{"formula": "GeBi₄Te₇", "sg": "P3̄m1, trigonal", "case": "[11̄00]–[0001] shear strain: +1.5%", "expt.": "unstrained GeBi4Te7 (P-3m1): band gap = 0.22 eV (0 K)", "xc": "LDA", "calculated E_gap [eV]": 0.46}
{"formula": "Al₃PAsSb", "sg": "Cm, monoclinic", "case": "at 1.5 gigapascals", "xc": "HSE06", "calculated E_gap [eV]": 1.43}
{"formula": "GaZr₄Si", "sg": "I422, tetragonal", "xc": "MS2", "calculated E_gap [eV]": 0.00}
{"formula": "AlGa₂BSb₄", "sg": "P3m1, trigonal", "case": "+2% (0001) biaxial strain", "xc": "BLYP", "calculated E_gap [eV]": 0.00}
{"formula": "BiGaO₄", "sg": "Cmmm, orthorhombic", "case": "constrained to the InBiO₄ lattice", "xc": "r2SCAN", "calculated E_gap [eV]": 0.00}
{"formula": "Ag₂MgSiSe₄", "sg": "Pmn2₁, orthorhombic", "xc": "HSE06", "calculated E_gap [eV]": 1.97}
{"formula": "CsNa2As", "sg": "Fm-3m", "xc": "LDA+SOC", "calculated E_gap [eV]": 0.29}
{"formula": "Al₃CuCoIr", "sg": "P4mm, tetragonal", "xc": "HSE06", "calculated E_gap [eV]": 0.00}
{"formula": "ordered Mg₀.₅Zn₀.₅O", "sg": "P4/nmm, tetragonal", "case": "at 3 gigapascals", "expt.": "Mg0.5Zn0.5O (alloy): band gap = 4.5 eV (film, metastable solid solution)", "xc": "HSE06", "calculated E_gap [eV]": 3.82}
{"formula": "AuAs", "sg": "Cmcm, orthorhombic", "case": "constrained to the AuSb lattice", "xc": "PBEsol", "calculated E_gap [eV]": 0.00}
{"formula": "Zn₄LuMg₂", "sg": "I4/mmm, tetragonal", "xc": "PBEsol", "calculated E_gap [eV]": 0.00}
{"formula": "ordered AlP₀.₄As₀.₄Sb₀.₂", "sg": "I4̄m2, tetragonal", "xc": "B3LYP", "calculated E_gap [eV]": 2.22}
{"formula": "Li₂H₄O₂BrI", "sg": "Pmm2, orthorhombic", "case": "under uniaxial strain of -0.5% in the [001] direction", "xc": "r2SCAN+D3(BJ)", "calculated E_gap [eV]": 4.57}
{"formula": "AlIn₃N₃As", "sg": "Cm, monoclinic", "case": "constrained to the In₃AlN₃P lattice", "xc": "revTPSS", "remark": "doubtful: the gap is so narrow that the bands may be crossed or inverted", "calculated E_gap [eV]": 0.08}
{"formula": "zircon VLuO₄", "expt.": "band gap = 3.8 eV (single crystal)", "xc": "DD-PBE0", "calculated E_gap [eV]": 4.94}
{"formula": "Zr3Pt3GeSi2", "sg": "Imm2", "xc": "r2SCAN", "calculated E_gap [eV]": 1.45}
{"formula": "Al₂Se₅", "sg": "C2/m, monoclinic", "case": "under uniaxial strain of -2% in the [010] direction", "xc": "LDA", "calculated E_gap [eV]": 1.25}
{"formula": "Zn₃Be₃S₂Se₄", "sg": "Cm, monoclinic", "xc": "HSE12s", "calculated E_gap [eV]": 3.64}
{"formula": "CuLiNaPS₄", "sg": "I4̄, tetragonal", "xc": "HSE06", "calculated E_gap [eV]": 3.23}
{"formula": "PbNi₄Sc", "sg": "Cmmm, orthorhombic", "case": "constrained to the ScNi₄Ga lattice", "xc": "r2SCAN+rVV10", "calculated E_gap [eV]": 0.00}
{"formula": "Lu₂O₃", "sg": "Pnma, orthorhombic", "case": "constrained to the Y₂O₃ lattice", "expt.": "unstrained Lu2O3 (cubic, Ia-3): band gap = 5.8 eV", "xc": "B3LYP+SOC", "calculated E_gap [eV]": 5.01}
{"formula": "NbAuLi", "sg": "Cmme", "case": "at 12 GPa", "xc": "HSE06", "calculated E_gap [eV]": 0.00}
{"formula": "AgBSe₂", "sg": "Cc, monoclinic", "case": "at 4 gigapascals", "xc": "r2SCAN", "remark": "doubtful: the k-points may have missed a band edge, or a crossing of bands", "calculated E_gap [eV]": 1.48}
{"formula": "dolomite (MgCaC₂O₆)", "case": "+1.5% strain along [0001], no Poisson relaxation", "xc": "HSE06", "calculated E_gap [eV]": 7.15}
{"formula": "Bi₄Pt₃NiLa₄", "sg": "P4̄3m, cubic", "xc": "HISS+SOC", "remark": "doubtful: the gap is so narrow that the bands may be crossed or inverted", "calculated E_gap [eV]": 0.12}
{"formula": "Cd₃ZnMg₂Se₄Te₂", "sg": "Cm, monoclinic", "xc": "HSE06", "calculated E_gap [eV]": 1.57}
{"formula": "ordered ScOCl₀.₅Br₀.₅", "sg": "Pmm2, orthorhombic", "xc": "HSE06+D3(BJ)", "calculated E_gap [eV]": 4.92}
{"formula": "wurtzite GaP", "sg": "P6₃mc, hexagonal", "case": "biaxially strained by +3.6% in the (101̄0) plane, cell otherwise fixed", "expt.": "GaP (P63mc): band gap = 2.19 eV (nanostructure, film, 10 K, photoluminescence excitation)", "xc": "GLLB-SC", "calculated E_gap [eV]": 1.94}
{"formula": "Ag3Hg2In3Te8", "sg": "P-4", "xc": "r2SCAN", "calculated E_gap [eV]": 0.25}
{"formula": "Rb4GaBr5", "sg": "I4", "xc": "HSE06", "calculated E_gap [eV]": 4.52}
{"formula": "ordered MgSe₀.₂Te₀.₈", "sg": "I4̄m2, tetragonal", "case": "constrained to the Mg₅STe₄ lattice", "xc": "HSE06", "calculated E_gap [eV]": 3.20}
{"formula": "AuNiHf₂", "sg": "P4mm, tetragonal", "xc": "HSE06", "calculated E_gap [eV]": 0.00}